Simulation summary

With DFT (r2SCAN), we obtain for tetragonal MgZr2Pt in P4mm a volume per atom of 20 Å3/atom. With DFT (r2SCAN), we obtain for Pb2SnS3 in Pmmn a volume per atom of 27 Å3/atom. Calculations on orthorhombic Zr4Pd2Bi3Sb3 in Fmm2 with DFT-PBEsol yield a volume per atom of 23 Å3/atom. With DFT-PBEsol, we obtain for tetragonal Y4Ir3Cu in P4/mmm a volume per atom of 20 Å3/atom. With HISS+SOC, we obtain for Ti3Ag3S8 in R-3m a volume per atom of 20 Å3/atom. With DFT-PBEsol, we obtain for tetragonal ordered Zr0.5Ti0.5Pd in P4/mmm a volume per atom of 17 Å3/atom. Calculations on Ga3BN2As2 in P1 with DFT (r2SCAN) yield a volume per atom of 15 Å3/atom. With SevenNet-l3i5 (machine-learned potential), we obtain for orthorhombic AuAsTe in Pnma a volume per atom of 29 Å3/atom. Calculations on triclinic Ag2HgGeTe2Se2 in P1 with PET-OMat-S+D3(BJ) (machine-learned potential) yield a volume per atom of 29 Å3/atom. With SevenNet-l3i5 (machine-learned potential), we obtain for orthorhombic Ta12RhAuSb2 in Pmm2 a volume per atom of 18 Å3/atom. Calculations on tetragonal RbKNaReO4 in I-4 with revPBE0 yield a volume per atom of 19 Å3/atom. With DFT-PBEsol, we obtain for tetragonal Y3ScIr4 in P4/mmm a volume per atom of 19 Å3/atom. With PET-OMAD-S (machine-learned potential), we obtain for rhombohedral ordered RhAsTe0.25Se0.75 in R3 a volume per atom of 18 Å3/atom. With r²SCAN+D3(BJ), we obtain for CoC4N2H8O4 in C2/m a volume per atom of 9 Å3/atom. In experiments on it, the volume is 8.70 Å³/atom (120 K, diffraction). With DFT-PBEsol, we obtain for monoclinic IrSbP in P21/c a volume per atom of 18 Å3/atom. With MACE-MPA-0 (machine-learned potential), we obtain for monoclinic Mn2Fe3Co2 in C2/m a volume per atom of 11 Å3/atom. Calculations on orthorhombic SrCuBi in Cmcm with hybrid DFT (HSE06) yield a volume per atom of 28 Å3/atom. Calculations on InAu3Sn in Pmmn with DFT-PBEsol yield a volume per atom of 21 Å3/atom. With DFT (r2SCAN), we obtain for monoclinic YNi4SnAl2 in C2/m a volume per atom of 16 Å3/atom. Calculations on InGa3Al2N6 in P31m with r²SCAN+rVV10 yield a volume per atom of 12 Å3/atom. Calculations on TaSi2C3 in P3m1 with DFT (r2SCAN) yield a volume per atom of 11 Å3/atom. With DFT (r2SCAN), we obtain for Ba8CaSe3Te6 in P31m a volume per atom of 40 Å3/atom. Calculations on orthorhombic FrLi2As in Pmmn with hybrid DFT (HSE06) yield a volume per atom of 28 Å3/atom. Calculations on hexagonal Mo2CSi in P-6m2 with r²SCAN+SOC yield a volume per atom of 12 Å3/atom. Calculations on tetragonal Y5PdAl4 in P4/mmm with DFT (r2SCAN) yield a volume per atom of 23 Å3/atom. With DFT-PBEsol, we obtain for tetragonal TiNi5Cu2 in I4/mmm a volume per atom of 11 Å3/atom. With DFT (r2SCAN), we obtain for orthorhombic Zr2Ti2Al3 in Cmmm a volume per atom of 18 Å3/atom. With r²SCAN+SOC, we obtain for tetragonal TiIr2Ga in I4/mmm a volume per atom of 14 Å3/atom. With r²SCAN+rVV10, we obtain for orthorhombic NbMoCo2Si2 in Pmn21 a volume per atom of 13 Å3/atom. With EAM (force field), we obtain for orthorhombic ordered Mo0.5W0.5PdPt in Pmm2 a volume per atom of 16 Å3/atom. With PET-MAD-S 1.6+D3(BJ) (machine-learned potential), we obtain for CsRb3Cd2Sn2Te8 in P222 a volume per atom of 37 Å3/atom. Calculations on monoclinic Ba2Ir3O8 in C2/m with MACE-MPA-0 (machine-learned potential) yield a volume per atom of 16 Å3/atom.